Within WC, tetragonal TaRu (+2.4% uniaxial strain along [100]) is found to have a density of states within about 0.2 eV of the Fermi level of 1.019 states/eV per atom, a mean Fermi velocity of 4.681 10⁵ m/s, an energy relative to the unstrained cell of 5.744 meV/atom and a uniaxial stress, positive in tension of 4.849 GPa.
A free-standing 2D crystal of TiSnS2Se2 (on the lattice of HfSnS2Se2) was studied in HSE03, where its calculated smallest direct gap equals 1.243 eV.
Within PBE, mercury indium selenide in I-4 (+0.75% biaxial strain in the (001) plane) is found to have a mean electron effective mass of 0.09 m_e.
Within PET-MAD-S 1.6 (machine-learned potential), rock-salt zirconium mononitride is found to have a formation energy of -2.0 eV/atom. Measurements on ZrN (Fm-3m) find a formation enthalpy of -368.2 kJ/mol (cubic, 298 K).
AuCu3-type ScIn3 in Pm-3m was studied in LAK, where its density of states within about 0.2 eV of the Fermi level equals 0.434 states/eV per atom.
Within LDA, kesterite Cu2ZnGeTe4 (-0.8% biaxial strain in the (001) plane) is found to have an energy relative to the unstrained cell of 0.857 meV/atom and a mean in-plane stress, positive in tension of -0.638 GPa.
Within LDA, Nb4Zn3In6Si3 in Pmm2 (remark: doubtful: it includes the strain energy of another functional's geometry) is found to have a formation energy of -0.1 eV/atom.
KLaSn2Se6 in P4/mmm was studied in r2SCAN (remark: doubtful: it includes the strain energy of another functional's geometry), where its formation energy equals -0.9 eV/atom.
indium monotelluride in P6_3/mmc was studied in r2SCAN+D3(BJ) (remark: doubtful: it includes the strain energy of another functional's geometry), where its formation energy equals -0.4 eV/atom. When InTe (I4/mcm) is measured, the formation enthalpy is -0.373 eV/atom (298 K).
2H-copper indium oxide (-3.6% biaxial strain in the (0001) plane) was studied in PBEsol, where its volume equals 13 Å³/atom. Experiment gives unstrained CuInO2 (R-3m) a volume of 13.60 Å³/atom (diffraction).
ScCuFe2S4 in P4/mmm was studied in PBE, where its volume equals 16 Å³/atom.
Within PBE, beta-tin monoselenide in Cmcm (remark: doubtful: it includes the strain energy of another functional's geometry) is found to have a formation energy of -0.4 eV/atom. Experiment gives it a formation enthalpy of -94.5 kJ/mol (β, 298 K).
Within PBE, B20 ruthenium monosilicide is found to have a volume of 13 Å³/atom.
GaAlP2 in R3m (-1.5% biaxial strain in the (0001) plane) was studied in GFN1-xTB (tight binding), where its volume equals 23 Å³/atom.
Within PBEsol, MgCoO2 in P3m1 is found to have a net magnetic moment of 0.7 μB/atom.
GaAlO3 in R3c (+0.5% uniaxial strain along [1-100]) was studied in MACE-MPA-0 (machine-learned potential), where its energy relative to the unstrained cell equals 0.229 meV/atom and its uniaxial stress, positive in tension equals 1.581 GPa.
Within PBEsol, TiNbRu2 in P4/mmm is found to have a lowest optical phonon at the zone centre (negative if imaginary) of 143.5 cm⁻¹.
wurtzite aluminum nitride in P6_3mc (+1.6% uniaxial strain along [0001], other dimensions held) was studied in PBE, where its mean distance to the nearest neighbour equals 1.914 Å, its shortest distance from N to its first shell of neighbours equals 1.914 Å and its longest distance from N to its first shell of neighbours equals 1.935 Å.
ZrTi2N3 in P-3m1 (P-3m1 order with 17% unlike pairs) was studied in PBEsol, where its density equals 6.258 g/cm³, its mean distance to the nearest neighbour equals 2.151 Å, its lattice constant a equals 3.060 Å and its lattice constant c equals 14.99 Å.
Within GFN1-xTB (tight binding), GeSi5 in P3m1 is found to have a bulk modulus of 83 GPa.
Within HSE06@PBE, SnGe2O6 in C2 (on the lattice of SnSi2O6) is found to have a calculated smallest direct gap of 4.450 eV.
Within PET-OMat-S+D3(BJ) (machine-learned potential), SiSe2 in P3121 (-0.5% biaxial strain in the (0001) plane) (remark: without LO-TO splitting) is found to have a highest zone-center phonon frequency of 432 cm-1. Experimentally, unstrained SiSe2 (bulk chain structure of edge-sharing tetrahedra, Ibam) has a highest zone-centre phonon of 515 cm⁻¹ (Raman).
Within PBE, TiVO4 in Pmmm (-1.5% biaxial strain in the (001) plane) is found to have a volume of 10 Å³/atom.
Mg2MnTa2O8 in C2/c was studied in r2SCAN, where its largest spin moment on one atom equals 4.540 μB.
Within r2SCAN, RhBi2 in P2_1/c (+3% biaxial strain in the (001) plane, other dimensions held) is found to have a calculated band gap of 0.0 eV. Experimentally, unstrained RhBi2 (phase not stated) has a band gap of 0 eV (a metal, no gap).
chalcopyrite ZGP was studied in WC, where its volume equals 20 Å³/atom. Measurements on it find a volume of 20.05 Å³/atom (diffraction).
Within r2SCAN, BiFeO3 in R3c (-1.5% biaxial strain in the (0001) plane) (remark: not the ground state) is found to have a density of states within about 0.2 eV of the Fermi level of 0.327 states/eV per atom, a spin polarisation near the Fermi level of -36.63 % and a largest spin moment on one atom of 3.628 μB. In experiments on unstrained BiFeO3 (R3c), the ordered moment is 3.75 μB (for Fe).
Cu6AlGe in Pmm2 (+1% biaxial strain in the (100) plane) was studied in PBEsol, where its density of states within about 0.2 eV of the Fermi level equals 0.282 states/eV per atom, its energy relative to the unstrained cell equals 1.940 meV/atom and its mean in-plane stress, positive in tension equals 2.491 GPa.
Within PBE, corundum-type V2O3 in R-3c is found to have a net magnetic moment of 0.5 μB/atom.
Within optB88-vdW, WSSe in R3m is found to have a calculated band gap of 1.0 eV. When WSSe (R3m) is measured, the optical gap is 1.84 eV (film, 1 layer, photoluminescence band centre).
Within rev-vdW-DF2, CoSbO3 in P4mm (+0.8% biaxial strain in the (001) plane) is found to have a largest spin moment on one atom of 2.540 μB, an energy relative to the unstrained cell of 0.970 meV/atom and a mean in-plane stress, positive in tension of 1.718 GPa.
Within GW (G₀W₀@PBE), rhombohedral BTO is found to have a calculated smallest direct gap of 4.738 eV. In the lab, BaTiO3 (tetragonal, P4mm) shows a smallest direct gap of 3.13 eV (single crystal, 298 K, from k^2 extrapolation, optical absorption edge).